Computed values

trigonal Se (P3221), +0.5% biaxial strain in the (0001) plane by r2SCAN+rVV10 => energy relative to the unstrained cell 0.008 meV/atom, mean in-plane stress, positive in tension 0.103 GPa
L12 Pt3In by CHGNet 0.3.0 (machine-learned potential) => shear modulus (Hill average) 19.58 GPa, Young's modulus (Hill average) 56.73 GPa, elastic constant C11 198.0 GPa, elastic constant C12 177.4 GPa, elastic constant C44 30.07 GPa, Poisson's ratio (Hill average) 0.449
ZrTiN2 (#166) by DFT-LDA => density 6.705 g/cm³, mean distance to the nearest neighbour 2.154 Å, lattice constant a 3.085 Å, lattice constant c 15.07 Å, shortest distance from Ti to another atom 2.129 Å
chalcopyrite silver aluminum telluride by rev-vdW-DF2 => mean electron effective mass 0.10 m_e
2H-SiGe, +2.4% [11-20] uniaxial strain by GFN1-xTB (tight binding) (remark: without LO-TO splitting) => highest zone-center phonon frequency 329 cm-1; vs lab value: Si0.5Ge0.5 (diamond-type random alloy, Fd-3m): highest zone-centre phonon = 490 cm⁻¹ (film, 300 K, Raman scattering)
CdGa2GeN4 (#82), under biaxial strain of +0.75% in the (001) plane by DFT (PBEsol) => calculated band gap 0.88 eV
SnGeO4 (Pmn21), -2% uniaxial strain along [100] by PET-OMAD-S (machine-learned potential) => energy relative to the unstrained cell 4.501 meV/atom, uniaxial stress, positive in tension -6.775 GPa
manganese telluride (MnTe) (#194) by DFT (PBEsol) => lattice constant a 3.988 Å, density 7.053 g/cm³, mean distance to the nearest neighbour 2.781 Å, shortest distance from Te to its first shell of neighbours 2.781 Å, longest distance from Te to its first shell of neighbours 2.781 Å; vs lab value: a = 4.14, c = 6.7 Å (NiAs type), density = 6 g/cm³ (hexagonal, 298 K)
1T-PtSSe by MS2 (remark: doubtful) => density of states within about 0.2 eV of the Fermi level 0.097 states/eV per atom
MgZnO2 (#115), pressurized to 10 GPa by PBE+D3(BJ)-ATM => volume 11.2 Å³/atom
Ba2CdSnH8 (#99), under biaxial strain of -3% in the (001) plane, other dimensions fixed by PBE+D3(BJ) => mean distance to the nearest neighbour 2.177 Å, shortest distance from Ba to its first shell of neighbours 2.522 Å, longest distance from Ba to its first shell of neighbours 2.963 Å
wurtzite cadmium selenide (#186), under biaxial strain of +1.6% in the (0001) plane by DFT (PBEsol) => lowest optical phonon at the zone centre (negative if imaginary) 33.85 cm⁻¹
MgMn6Sn6 (#191), FM by r2SCAN meta-GGA => density of states within about 0.4 eV of the Fermi level 0.631 states/eV per atom, spin polarisation near the Fermi level -42.55 %, largest spin moment on one atom 3.600 μB; vs lab value: MgMn6Sn6 (P6/mmm): ordered moment = 2.32 μB (powder, for Mn, 2 K, neutron diffraction)
TiGeSi (#22), -1.5% [100] uniaxial strain by DFT (PBEsol) => lattice constant a 4.808 Å, lattice constant b 8.364 Å, lattice constant c 8.668 Å, density 5.662 g/cm³, mean distance to the nearest neighbour 2.572 Å, shortest distance from Si to its first shell of neighbours 2.569 Å
boron phosphide (BP) (#166) by PET-OMat-S+D3(BJ) (machine-learned potential) => formation energy -0.37 eV/atom; vs lab value: BP (cubic, F-43m): formation enthalpy = -115.5 kJ/mol (298 K)
Rh2Co3Cu3Al8 (#25), shear strain of +3.38% between the [100] and [010] directions by DFT (PBEsol) => density of states within about 0.4 eV of the Fermi level 0.351 states/eV per atom, spin polarisation near the Fermi level 3.51 %, largest spin moment on one atom 0.382 μB, energy relative to the unstrained cell 5.286 meV/atom, shear stress 4.076 GPa
TlBi (Pm-3m), at 1 GPa by revPBE+D3(BJ) => density of states within about 0.2 eV of the Fermi level 0.543 states/eV per atom, mean Fermi velocity 11.71 10⁵ m/s
AuCu3Sn4 (C2/m) by DFT (PBE) => volume 20.9 Å³/atom
Sn2GeSe6, 2D slab, in-plane strain: +3%, biaxial by PET-OMat-S (machine-learned potential) => energy relative to the unstrained cell 16.65 meV/atom, mean in-plane stress, positive in tension 1.989 N/m
alpha-quartz germania (#154) by DFT-LDA => volume 12.8 Å³/atom; vs lab value: volume = 13.54 Å³/atom (298 K, diffraction)
InGaSTe (#31), +3% uniaxial deformation along [100], cell otherwise fixed by RPBE (remark: doubtful) => mean electron effective mass 0.42 m_e
O3-NaVS2 (#166) by DFT (PBEsol) => net magnetic moment 0.50 μB/atom
Li8TiO6 (#148) by DFT (PBEsol) => calculated smallest direct gap 3.474 eV
D022 titanium trialuminide, -2.4% uniaxial deformation along [110], cell otherwise fixed by DFT-LDA (remark: without LO-TO splitting) => highest zone-center phonon frequency 395 cm-1
SnGe (#53), under biaxial strain of +1% in the (001) plane by WC => density of states within about 0.2 eV of the Fermi level 0.112 states/eV per atom, energy relative to the unstrained cell 1.516 meV/atom, mean in-plane stress, positive in tension 0.780 GPa
chalcopyrite-type zinc tin antimonide, pressurized to 2 GPa by r2SCAN meta-GGA (remark: without LO-TO splitting) => highest zone-center phonon frequency 214 cm-1
PbGeNAs (P3m1) by DFT-LDA => density of states within about 0.2 eV of the Fermi level 0.309 states/eV per atom
Li2HCl (R-3m) by GW (G0W0@PBEsol) => calculated band gap 6.10 eV
MnAu3 (#65) by PW91 (remark: not the ground state) => density of states within about 0.2 eV of the Fermi level 0.435 states/eV per atom, mean Fermi velocity 5.871 10⁵ m/s, spin polarisation near the Fermi level -29.18 %, largest spin moment on one atom 3.905 μB
calcium zirconate (CaZrO3) (#8), under biaxial strain of -1.6% in the (010) plane by rigid-ion Morse (force field) (remark: doubtful: it relaxed to a cell whose proportions differ from the given one's by over 8%) => volume 13.1 Å³/atom; vs lab value: unstrained CaZrO3 (Pm-3m): volume = 12.99 Å³/atom (diffraction)
CsLaMoO5 (P4/nmm) by DFT (PBE) => calculated smallest direct gap 3.180 eV
B2 CdAg, in the unit cell of MgAg by SevenNet-l3i5 (machine-learned potential) => elastic constant C11 105.0 GPa, elastic constant C12 112.7 GPa, elastic constant C44 32.99 GPa